Simulation summary

At the PBEsol level, sodium at the hafnium position (Na_Hf) in Nb₂HfCN₂ (space group P3̄m1, trigonal) (1 in every 4 substituted) shows a lattice constant a of 3.144 Å, a lattice parameter c of 7.684 Å, a mean distance between the dopant and its 6 nearest neighbours of 2.293 Å and a change in average atomic volume of -0.220 %. According to r2SCAN, lead at the tin position (Pb_Sn) (site 2 of 2) in Sn₂AuCu₅ (space group Amm2, orthorhombic) (25% Pb substitution) has a density of states N(E) averaged over approximately EF ± 0.4 eV of 0.269 states/eV per atom. At the HSE06 level, ordered AlP₀.₅As₀.₅ (112̄0) (space group R3m, rhombohedral) (7.9 Å thin film) shows a calculated min. direct gap of 2.253 eV. According to PBE, AlCo₂IrTi₂ (010) (space group Amm2, orthorhombic) (3.8 Å thin film) has a density of states N(E) averaged over approximately EF ± 0.2 eV of 0.707 states/eV per atom. At the PBEsol level, ordered Cd₀.₅Hg₀.₅Se₀.₅Te₀.₅ (112̄0) (space group R3m, rhombohedral) (8.9 Å thin film) shows a nearest-neighbor distance averaged over all atoms of 2.639 Å, a slab thickness between the outermost nuclei of 7.448 Å and a separation of the closest pair of atoms of 2.586 Å. At the PBE+D3 level, CdMg₂O₃ (space group P3̄m1, trigonal) shows a calculated band-gap energy of 1.93 eV. At the LDA level, ZnNaSb (space group P4/nmm, tetragonal) shows a volume per atom of 22.4 A^3/atom. In experiments on it, the volume is 24.61 Å³/atom (diffraction). According to PET-OMat-S (machine-learned potential), a neutral copper interstitial (Cuᵢ) in Si₁₃C₃ (space group Pm, monoclinic) (32-atom supercell, Si-rich conditions) has an E_f of 0.87 eV.